Calculated properties

PET-OMAD-S (machine-learned potential) gives Ta2W4Ga5B3 [C2] (remark: doubtful: the cell and its end members may not have kept one structure) an energy relative to the composition-weighted average of TaW2B4 and TaW2Ga4 in their Immm forms of 251.3 meV per atom. optB88-vdW predicts that the (101) ZrMoN surface [P4/nmm, no. 129] (11.8 Å slab) has a D(E) averaged from about 0.2 eV below to about 0.2 eV above EF of 0.616 states/eV per atom. DFT-PBEsol predicts that V3Cu2 [I4/mmm, no. 139] has a D(E) averaged from about 0.4 eV below to about 0.4 eV above EF of 0.762 states/eV per atom. r²SCAN+D4 gives the (10-10) surface of Sr2CdO3 [P-3m1] (12.3 Å film) a surface energy per unit area of 1.49 J/m². hybrid DFT (HSE06) gives the (11-20) CuHfNS surface [R-3m, no. 166] (3.6 Å slab) a surface energy per unit area of 1.06 J/m². PET-OMAD-S (machine-learned potential) predicts that Ba2Sr4N3H3 [C2/m, no. 12] has a Hill shear modulus of 18.85 GPa, a Young's modulus E in the Hill approximation of 47.06 GPa, a highest Γ-point phonon frequency of the simulation cell of 751.1 cm⁻¹, an energy relative to the composition-weighted average of Ba2NH and Sr2NH in their P-3m1 forms of 3.785 meV per atom, a VRH Poisson's ratio of 0.248 and a speed of sound (longitudinal, polycrystalline) of 3.494 km s⁻¹. DFT (r2SCAN) gives Ti2Ni [Cmcm, no. 63] a V/N of 14.7 A^3/atom. Experimentally, Ti2Ni (Fd-3m) has a volume of 14.94 Å³/atom (diffraction). DFT (r2SCAN) gives a substitutional Mn impurity at the Pt site in CoPt2Ni9 [P4/mmm, no. 123] (1 in every 8 substituted) a D(E) averaged from about 0.4 eV below to about 0.4 eV above EF of 1.002 states/eV per atom, a spin polarization P close to the Fermi level of -69.56 %, a total magnetic moment per cell of 42.2 Bohr magnetons and a largest single-site spin moment (m_max) of 3.748 Bohr magnetons. DFT (LDA) gives a substitutional Br impurity at the Te site in Hf3S3Se2Te [P3m1, no. 156] (1 in every 4 substituted) a D(E) averaged from about 0.4 eV below to about 0.4 eV above EF of 0.250 states/eV per atom. DFT-PBEsol predicts that a neutral N self-interstitial in Ta4CN [C2/m, no. 12] (supercell size: 36 atoms, reference: pure elements) has an E_form of -1.34 eV. r²SCAN+rVV10 predicts that TiV4Cr [C2/m] has a V/N of 13.4 A^3/atom. vdW-DF-C09 predicts that a (110) surface slab of TiAg2Al (thickness of about 8 Å, with substitution of the outermost Ti by Ta) has a calculated VBM–CBM gap of 0.00 eV. PET-OMat-S+D3(BJ) (machine-learned potential) predicts that CsRbCa2H6 [Fm-3m, no. 225] has a heat of formation of -0.47 eV/atom. DFT (r2SCAN) predicts that the (001) surface of KNaRu2O6 [C2/c] (3.4 Å film) (remark: not the ground state; doubtful) has an ionisation energy of 4.42 eV. mBEEF predicts that a substitutional Ni impurity at the Cu site in HfCu4Al [F-43m, no. 216] (1 in every 16 substituted) (remark: doubtful: it includes the strain energy of another functional's geometry) has a ΔE_sub of -0.71 eV. rev-vdW-DF2 gives Ge2Te3 [R-3m, no. 166] a D(E) averaged from about 0.2 eV below to about 0.2 eV above EF of 0.617 states/eV per atom.